Calculated properties

According to r²SCAN+U, NiAlF6 (P21/c) has a formation enthalpy of -2.85 eV/atom. According to r²SCAN, Fe4LaCa3O12 (Cm) has a formation enthalpy of -2.41 eV/atom. In the lab, CaMnO3 (Pnma) shows a band gap of 1.55 eV (onset of optical conductivity). According to r²SCAN+U, orthorhombic perovskite calcium manganese oxide has a computed minimum direct band gap of 1.61 eV. According to DD-r²SCANH with spin-orbit coupling, HfLi2TeO6 (R3) has an Eg^dir − Eg (DD-r2SCANH) of 0.39 eV. At the r²SCAN+rVV10 level, Ni2CoO6 (P-31m) shows a largest site-resolved magnetic moment of 0.81 μ_B, a volume magnetization μ0M of 0.00 T and a FM stabilisation energy against the most favourable competing order of -5 meV per magnetic atom. According to r²SCAN+U, MnLi2KF6 (P-1) has a crystallographic density Dx of 2.81 g/cm^3 and an energy above the lowest-energy combination of other phases of 71 meV atom⁻¹. At the r²SCAN+rVV10 level, HfBaCl6 (F-43m) shows a magnetization M of 0.00 μB/atom. In experiments on LiCdBO3 (P-1), the volume is 10.99 Å³/atom (diffraction). According to GGA-PBE, LiCdBO3 (P-1) has an average volume per atom of 11.5 Å3/atom. Measurements on TaTe2 (C2/m) find a volume of 26.32 Å³/atom (diffraction). At the r²SCAN level, 1T'-tantalum(IV) telluride shows an average volume per atom of 28.5 Å3/atom. According to HSEsol, ZnLi2SiSe4 (Pmn21) has an average volume per atom of 22.1 Å3/atom. According to r²SCAN+rVV10, Ag2ZnSe2 (P21) has an average volume per atom of 21.1 Å3/atom. At the r²SCAN level, AlSbF6 (R-3) shows a crystallographic density Dx of 4.03 g/cm^3, an energy above the lowest-energy combination of other phases of 107 meV atom⁻¹ and a cohesive energy of 4.49 eV/atom. According to r²SCAN, RuIr2Si (I4/mcm) has a shear elastic modulus of 110 GPa and a Young's modulus E of 295 GPa. According to r²SCAN+rVV10, Ni2KF8 (P-1) has a formation enthalpy of -2.10 eV/atom. According to r²SCAN+U, MnPdF4 (Cmmm) has an average volume per atom of 13.6 Å3/atom. At the r²SCAN+rVV10 level, Cs2SnSb2S6 (P-3) shows a formation enthalpy of -0.81 eV/atom.